Calculated properties

crystal; symmetry; system; method; remark; result; experiment
SnGe4Se5; C2/m; +1% uniaxial strain along [100], other dimensions held; SCAN; -; calculated band gap 0.00 eV; -
triiron tetraselenide; #227; -; r²SCAN; "not the ground state; doubtful: two programs disagree under PBEsol"; maximum spin magnetic moment on a single atom 3.275 μ_B; Fe3Se4 (monoclinic Cr3S4 type, C2/m): ordered moment = 2.27 μB (powder, for Fe, 4.2 K, neutron diffraction)
CdSc₂O₄; #111; -; PBEsol; -; formation energy -2.61 eV/atom; -
Mn₂B₃; #63; spin-restricted; HSE12s; -; N(E) within ~0.2 eV of EF 0.287 states/eV per atom; -
Rb₂NiF₅; #123; spins antiparallel between neighbouring (110) planes; r²SCAN; -; volume per atom 17.9 Å3/atom; -
PtPdGeSi; #99; -; r²SCAN; -; bulk modulus B0 159 GPa; -
RePdO₄; #14; -; PBEsol; -; N(E) within ~0.4 eV of EF 0.448 states/eV per atom; -
Ta₄Ir₅P₅; #82; pressure: 4 GPa; r²SCAN; doubtful; me* 0.38 m0; -
Cd₂HgS₂Te; #44; -; HSEsol; -; calculated band gap 0.81 eV; -
NiPO4; I41/a; at 6 GPa; HISS; -; maximum spin magnetic moment on a single atom 2.207 μ_B; -
Bi2AlS4I; C2/m; +2% biaxial strain in the (001) plane; TM; -; calculated lowest direct band-gap energy E_dir 1.664 eV; -
TaCu2Al; P4/mmm; -; PBEsol; doubtful; N(E) within ~0.2 eV of EF 0.480 states/eV per atom; -
bromine; #64; pressure: 4 GPa; r2SCAN+D3(BJ); -; me* 1.83 m0; -
Al₂Zr₂TeSe; #99; -; OFR2; -; volume per atom 21.6 Å3/atom; -
Mn6Co7; R-3m; -; PBEsol; doubtful: the run may have ended in a false, metastable or unconverged electronic or spin state; volume per atom 11.2 Å3/atom; -
niobium dioxide; #12; -; vdW-DF3-opt2; -; volume per atom 13.5 Å3/atom; NbO2 (I41/a): volume = 11.59 Å³/atom (diffraction)